DFT results

## P [R-3m]
DFT-LDA results
volume: 21 Å³ per atom
expt.: P (Cmce): volume 19.03 Å³/atom (293 K, diffraction)

## Mg3Y3PtCu2 [P-62m, hexagonal]
r²SCAN results
volume: 21 Å³ per atom

## Mn3Fe3PtNi [P4mm, tetragonal]
GGA-PBEsol results
volume: 11 Å³ per atom

## TaFeNi2 [I4/mmm, tetragonal]
EAM (force field) results
volume: 12 Å³ per atom

## monoclinic Ba2BiTaO6, +0.75% [001] uniaxial strain
DFT-LDA results
volume: 15 Å³ per atom

## Ir5CoAl4 [P4/mmm, tetragonal]
SOGGA11 results
volume: 14 Å³ per atom

## CrB-type scandium monosilicide [Cmcm, orthorhombic], at 2 GPa
r²SCAN results
volume: 18 Å³ per atom

## cobalt(III) sulfide [R-3c, rhombohedral]
GGA-PBEsol results
volume: 13 Å³ per atom

## Co3SiGe2 [P-3m1, trigonal]
GGA-PBEsol results
volume: 11 Å³ per atom

## ordered PtGeTe0.5Se0.5 [P21, monoclinic], +1% [010] uniaxial strain
r²SCAN results
volume: 20 Å³ per atom

## SnGe4Se4Te [R3m]
r²SCAN+rVV10 results
volume: 25 Å³ per atom

## Ga5NPAs3 [Cm, monoclinic], at 8 GPa
PET-OMat-S+D3(BJ) (machine-learned potential) results
volume: 18 Å³ per atom

## Sr2Ti2Bi2OF2 [I4/mmm]
r²SCAN+rVV10 results
volume: 20 Å³ per atom

## MnN2Se2 [P-3m1], +1.5% biaxial strain in the (0001) plane
rev-vdW-DF2 results
volume: 21 Å³ per atom

## ordered Cd0.5Hg0.5BeSe2 [I-42m, tetragonal]
r²SCAN results
volume: 23 Å³ per atom

## BeZnSi2P4 [Fmm2, orthorhombic]
r²SCAN results
volume: 18 Å³ per atom

## TiTa2Nb4 [C2/m, monoclinic]
PET-OMAD-S (machine-learned potential) results
volume: 17 Å³ per atom

## TaCu [Cmcm]
GGA-PBEsol results
volume: 15 Å³ per atom

## ordered Zr0.5Ti0.5Ir2Cu [P4/mmm, tetragonal], at 6 GPa
GGA-PBEsol results
volume: 14 Å³ per atom

## BaFeSeO6 [P312, trigonal]
HSE results
volume: 13 Å³ per atom

## Ta5VRhNi [P1, triclinic], ordered P1 structure with 58% unlike-atom pairs
r²SCAN results
volume: 16 Å³ per atom

## In6AlP3As4 [R3m, rhombohedral]
MACE-MPA-0 (machine-learned potential) results
volume: 22 Å³ per atom

## Ba2PbWO6 [C2/m]
r²SCAN results
volume: 16 Å³ per atom

## RbYbSe2 [R-3m], -1% biaxial strain in the (0001) plane
OFR2 results
volume: 28 Å³ per atom

## CoNiAl [P3m1, trigonal]
EAM (force field) results
volume: 13 Å³ per atom

## MnSi [Pm-3m]
OFR2 results
volume: 11 Å³ per atom
expt.: MnSi (P213): volume 11.82 Å³/atom (diffraction)

## HgPtF6 [R-3, rhombohedral]
MACE-MPA-0 (machine-learned potential) results
volume: 15 Å³ per atom

## Hg2SnSiP4 [C2]
PET-MAD-S 1.6+D3(BJ) (machine-learned potential) results
volume: 23 Å³ per atom

## Fe4CoCu3B4 [Amm2, orthorhombic]
PET-OMat-S (machine-learned potential) results
volume: 9 Å³ per atom

## davemaoite (calcium metasilicate) [Pm-3m, cubic], at 6 GPa
CHGNet 0.3.0+D3(BJ) (machine-learned potential) results
volume: 9 Å³ per atom
expt.: CaSiO3 (P-1) at ambient pressure: volume 13.23 Å³/atom (diffraction)

## MoCrPt6 [P4/mmm, tetragonal]
SevenNet-l3i5 (machine-learned potential) results
volume: 15 Å³ per atom

## Ti6W5Al [Immm, orthorhombic]
SevenNet-l3i5 (machine-learned potential) results
volume: 16 Å³ per atom